First-principles data

When ordered Pt2Ge0.5Sn0.5 (P-6m2, No. 187) is calculated with PET-MAD-S 1.6 (machine-learned potential), the elastic modulus C11 is 213.4 GPa, the elastic modulus C12 is 250.5 GPa, the elastic modulus C13 is 125.0 GPa, the elastic modulus C33 is 282.8 GPa and the elastic modulus C44 is 17.77 GPa.
As measured, unstrained NaBF4 (Cmcm) has a volume of 12.11 Å³/atom (diffraction). We ran PBE on ferruccite (sodium fluoborate) (Cmcm, No. 63) (-1% biaxial strain in the (001) plane) and found that its average volume per atom is 12.4 Å3/atom.
Measurements on GaP (sphalerite, F-43m) find a formation enthalpy of -24.9 kcal/mol, or -0.54 eV/atom (298 K, from cell with black phosphorus, emf). We ran r²SCAN on wurtzite GaP (P63mc) and found that its enthalpy of formation is -0.52 eV per atom.
When the lead silicide Pb3Si (P3m1, No. 156) is calculated with LDA, the calculated Eg is 0.00 eV.
We ran r²SCAN on the indium gallium aluminum oxide In2GaAlO6 (Cm, No. 8) (-2.4% biaxial strain in the (100) plane) and found that its strain energy Es is 9.292 meV/atom and its mean in-plane stress (negative in compression) is -5.353 GPa.
When B2 LiMg (Pm-3m, No. 221) is calculated with PBEsol, the density of states within about 0.2 eV of the Fermi energy is 0.410 states/eV per atom and the Fermi-surface average of vF is 8.940 10⁵ m/s.
We ran PBEsol on Ba3B2As4 (P2_12_12_1, No. 19) (+1% biaxial strain in the (010) plane) and found that its calculated smallest valence-to-conduction band gap at the same k-point is 1.432 eV.
In experiments on unstrained TiO2 (P42/mnm), the volume is 10.41 Å³/atom (diffraction). When rutile titania (P4_2/mnm, No. 136) (-1.5% biaxial strain in the (001) plane) is calculated with GFN1-xTB (tight binding), the average volume per atom is 9.1 Å3/atom.
We ran HSE06 on an ultrathin sheet of Ti2N2ClBr (remark: doubtful) and found that its electron affinity is 5.48 eV.
When BaSrTi2O6 (P4/mmm) (+1.2% biaxial strain in the (100) plane) is calculated with revPBE (remark: doubtful), the hole conductivity effective mass (directional harmonic mean) is 1.216 m_0.
When YLu2AlN4 (R3m) is calculated with optB86b-vdW (remark: doubtful: the gap is so narrow that the bands may be inverted), the hole conductivity effective mass (directional harmonic mean) is 0.378 m_0.
We ran rSCAN on hafnium germanate (Pmmm, No. 47) (at 5 GPa) and found that its hole conductivity effective mass (directional harmonic mean) is 1.935 m_0.